DFT-PBEsol predicts that Fe2ScY5O2 [Amm2] (in the unit cell of Y5ScGa2O2) (remark: doubtful) has a net moment of 0.04 μB per atom.

Measurements on unstrained CoMn2Ge (F-43m) find a saturation moment per atom of 0.7475 μB (polycrystal, 5 K, SQUID). vdW-DF-cx gives inverse Heusler CoMn2Ge (under uniaxial strain of +3.6% in the [110] direction) (remark: doubtful) a net moment of 0.74 μB per atom.

DFT-r2SCAN gives CoPt2 [I4/mmm] (on the lattice of CoCu2) a net moment of 0.80 μB per atom.

MS1 gives Co2TaMg [Fm-3m] a net moment of 0.26 μB per atom.

DFT-PBEsol gives PdPt2Fe2Mn [P4/mmm] a net moment of 1.75 μB per atom.

DFT-r2SCAN gives Co12Mo2WTa [P-6m2] ((0001) plane strained biaxially by +2%, remaining dimensions unchanged) a net moment of 0.41 μB per atom.

DFT-r2SCAN gives NiK2CsF6 [P-1] a net moment of 0.10 μB per atom.

AK13 predicts that WMnMg2O6 [P21/c] has a net moment of 0.50 μB per atom.

DFT-r2SCAN gives Ga2Fe6N [P4/mmm] (biaxially strained by +2.4% in the (001) plane) a net moment of 1.66 μB per atom.

DFT-PBEsol gives NiMoO4 [Cmcm] (spins 90° spiral) a net moment of 0.00 μB per atom.

DFT-HSE06 predicts that Ni8N [Fm-3m] (under uniaxial strain of +1.5% in the [001] direction) (remark: doubtful: the run may have ended in a false, metastable or unconverged electronic or spin state) has a net moment of 0.60 μB per atom.

r2SCAN+rVV10 gives SnMn3 [Fm-3m] (remark: not the ground state) a net moment of 2.74 μB per atom.

In the lab, unstrained FeBaO3 (cubic perovskite, Pm-3m) shows a saturation moment per atom of 0.7 μB (powder, in a saturating field, magnetisation). DFT (LDA) gives cubic FeBaO3 [Pm-3m] (+2.4% [001] uniaxial strain, lateral dimensions fixed) a net moment of 0.71 μB per atom.

DFT (LDA) gives GaCe [Pm-3m] a net moment of 0.30 μB per atom.

TASK gives CoCaF5 [C2/m] (biaxially strained by -3% in the (001) plane) a net moment of 0.00 μB per atom.

DFT-PBEsol predicts that PtCo3Fe3Mn [Pmm2] (biaxially strained by +1.6% in the (010) plane) has a net moment of 1.95 μB per atom.